According to SevenNet-l3i5 (machine-learned potential), CrMoCN (P3m1) (-2% biaxial strain in the (0001) plane) has a volume per atom of 9.4 Å³ per atom. According to r²SCAN, AlGdH6 (#166) (at the lattice parameters of PrAlH6) has a net spin moment of 0.88 μB per atom. At the SCAN+rVV10 level, Zr3Pb4O10 (#139) shows a theoretical min. direct gap of 2.402 eV. At the r²SCAN level, Hf2CrMoN2 (Amm2) shows an electronic DOS in a window of about ±0.2 eV centered on the Fermi energy of 0.561 states/eV per atom. According to r²SCAN, AgYTe2 (#164) has a theoretical min. direct gap of 1.452 eV. At the HSE06 level, CuLu3O6 (#2) ([010] axis strained by +3%, remaining dimensions unchanged) shows a theoretical min. direct gap of 2.075 eV. According to rev-vdW-DF2, WHf2S2Se4 (#156) (uniaxial strain ε = +1.2% along [1-100]) has a strain-induced change in total energy of 1.058 meV atom⁻¹ and a stress along the uniaxial loading direction (positive for tension) of 1.387 GPa. At the r²SCAN level, BeCd3SeTe3 (Amm2) shows a volume per atom of 30.3 Å³ per atom. According to HSE12s, TiHf7C2N2 (#25) has an electronic DOS in a window of about ±0.4 eV centered on the Fermi energy of 0.369 states/eV per atom. In experiments on MnUBa2O6 (Fm-3m), a = 8.52 Å (experimental value quoted from Galasso). According to PBEsol, MnUBa2O6 (#225) has a unit-cell parameter a of 8.355 Å, a theoretical density of 7.556 g/cm^3 and a mean nearest-neighbour (NN) spacing of 2.259 Å. According to r²SCAN, Co5CuAl4 (P4/mmm) has a unit-cell parameter a of 2.850 Å, a c-axis lattice parameter of 13.93 Å, a theoretical density of 6.840 g/cm^3, a mean nearest-neighbour (NN) spacing of 2.445 Å, a shortest Al–neighbor distance in the first coordination shell of 2.444 Å and a longest Al bond length in the first coordination shell of 2.850 Å. According to rev-vdW-DF2, Ti2HfSe6 (#12) has a theoretical E_gap of 0.00 eV. At the HSE06 level, NbFeBiSrO6 (#146) shows a volume per atom of 13.3 Å³ per atom. At the HSE06 level, InGaPAs (#25) (pressure: 0.5 GPa) shows a theoretical min. direct gap of 1.172 eV. According to PBEsol, CuTiO3 (copper titanate) (#2) (remark: doubtful: the gap is so narrow that the bands may be inverted) has a directionally averaged hole effective mass (harmonic mean) of 1.979 m0. According to TASK, Zn3Sn3Se5Te (#156) has an electron effective mass of 0.85 m0. At the SevenNet-l3i5 (machine-learned potential) level, AgMn2Hf3 (#123) (pressure: 5 GPa) shows a volume per atom of 16.7 Å³ per atom. According to LDA, C6H6S6 (#14) has a directionally averaged hole effective mass (harmonic mean) of 3.547 m0. According to WC, Zn7Ta (#225) ([111] axis strained by +3%, remaining dimensions unchanged) has an electronic DOS in a window of about ±0.2 eV centered on the Fermi energy of 0.306 states/eV per atom. According to DD-r2SCANH, AlNaSe2 (#164) has a theoretical E_gap of 3.17 eV. According to HSE06, MnB4 (Immm) (spins 120° spiral) has an electronic DOS in a window of about ±0.4 eV centered on the Fermi energy of 0.044 states/eV per atom and a largest local spin magnetic moment μ_spin of 0.856 μB. At the PBEsol level, CsMg2I5 (C2) (remark: without LO-TO splitting) shows a top zone-centre optical mode of 296 cm-1. At the SOGGA11 level, Sn4Pd3NiZr4 (#42) shows an electronic DOS in a window of about ±0.4 eV centered on the Fermi energy of 0.833 states/eV per atom. According to r²SCAN, Cd5BeS6 (#156) has a volume per atom of 23.7 Å³ per atom.